DFT results

Q: What does SevenNet-0 (machine-learned potential) give for Hf2TiCrN4 (space group I-4m2) (remark: without LO-TO splitting)?
A: The highest Γ-point phonon frequency is 468 cm-1.

Task: estimate the TASK result for Ga5Al3N8 (space group Pm).
Answer: calculated largest gap near EF 3.795 eV and calculated E_gap (HOMO-LUMO) 3.795 eV

Task: estimate the PBEsol result for Ag incorporated on the Fe sublattice (site 2 of 2) in FeSi2 (space group Cmce) (on 1 of 8 sublattice sites) (remark: doubtful).
Answer: energy of substitution 4.1 eV

Q: What does r2SCAN+D3(BJ)-ATM+SOC give for Ru (space group R-3m)?
A: The average DOS within approximately ±0.4 eV of the Fermi level is 0.862 states/eV per atom.

Task: estimate the HSE06 result for a neutral missing S atom (3-fold site) in CuSbS2 (space group P-1) (32-atom supercell, elemental reference states) (remark: doubtful: it includes the strain energy of another functional's geometry).
Answer: ΔEf 1.9 eV

Task: estimate the HSE06 result for the (110) YbHg surface (space group Pm-3m) (13.0 Å thin film).
Answer: work function 3.3 eV

Task: estimate the PBEsol result for a neutral As-on-Al antisite (site 5 of 5) in Al5As3Sb2 (space group R3m) (40-atom cell, from the pure elements).
Answer: ΔEf 1.8 eV

Task: estimate the HSE06 result for WInO4 (space group P21/c).
Answer: calculated bandgap 0.0 eV

Q: What does HSE06 give for Se incorporated on the Ni sublattice in spinel Ni2GeO4 (on 1 of 8 sublattice sites)?
A: The average distance from the dopant site to its 6 nearest neighbors is 2.277 Å and the ΔV/V (per-atom volumes) is 5.282 %.

Task: estimate the PBEsol result for Ba4SiGeTe8 (space group Pm).
Answer: reciprocal of the direction-averaged inverse hole effective mass 0.245 mₑ, maximum zone-centre phonon frequency ω_max of the modelled cell 353.2 cm-1 and Ba2SiTe4–Ba2GeTe4 mixing energy (P21/m endmembers as reference) 0.656 meV per atom

Q: What does rev-vdW-DF2 give for a neutral interstitial H atom in Ba2CoSi2O7 (space group C2/c) (24-atom supercell, elemental reference states) (remark: doubtful: it includes the strain energy of another functional's geometry)?
A: The ΔEf is 1.3 eV.

Q: What does PBEsol give for the (100) PdAuAg surface (space group C2) (4.6 Å thin film)?
A: The average DOS within approximately ±0.2 eV of the Fermi level is 0.472 states/eV per atom.

Task: estimate the PBEsol result for the (11-20) La2ZnCrO6 surface (space group R-3) (8.3 Å thin film).
Answer: work function 4.4 eV

Q: What does PBEsol give for a (001) film of HfTi2Sb (about 8 Å thick (on the ordered crystal's own axes), with Ta for the outermost Ti)?
A: The average DOS within approximately ±0.2 eV of the Fermi level is 1.048 states/eV per atom.

Task: estimate the r2SCAN result for Fe3S4 (space group P63/m).
Answer: volume 18 Å³/atom
In experiments on Fe3S4 (R-3m), the volume is 17.13 Å³/atom (diffraction).

Task: estimate the HSE06 result for a neutral missing Y atom in YCo3Cu2 (space group P6/mmm) (36-atom supercell, elemental reference states) (remark: doubtful: it includes the strain energy of another functional's geometry).
Answer: ΔEf 3.8 eV

Task: estimate the TM result for Li3Sb (space group Immm).
Answer: calculated bandgap 0.7 eV
In the lab, Li3Sb (hexagonal, P63/mmc) shows a band gap of 1.0 eV (n-type photocathode).

Q: What does optB88-vdW give for Hf7C3 (space group R-3m)?
A: The average DOS within approximately ±0.4 eV of the Fermi level is 0.615 states/eV per atom.

Task: estimate the MACE-MPA-0 (machine-learned potential) result for Mn incorporated on the W sublattice in TiWCo3Al3 (space group P-4m2) (on 1 of 4 sublattice sites).
Answer: energy of substitution -0.7 eV

Q: What does r2SCAN give for the (100) Hf4AlP surface (space group I422) (6.5 Å thin film)?
A: The E_surf is 2.5 J m-2.

Task: estimate the PBEsol result for the (001) surface of IrCo (space group I41/amd) (7.4 Å film).
Answer: work function 5.4 eV

Task: estimate the HSE06 result for a neutral O interstitial in Cs2Li2HfSe4 (space group C222) (36-atom cell).
Answer: maximum change in position of a host atom 1.127 Å

Task: estimate the r2SCAN result for a neutral missing O atom (site 1 of 4) in TiSi3O8 (space group P3) (36-atom supercell, elemental reference states).
Answer: ΔEf 5.7 eV

Q: What does r2SCAN give for the (100) perovskite LuGaO3 surface (space group Pnma) (8.3 Å thin film)?
A: The E_surf is 1.5 J m-2.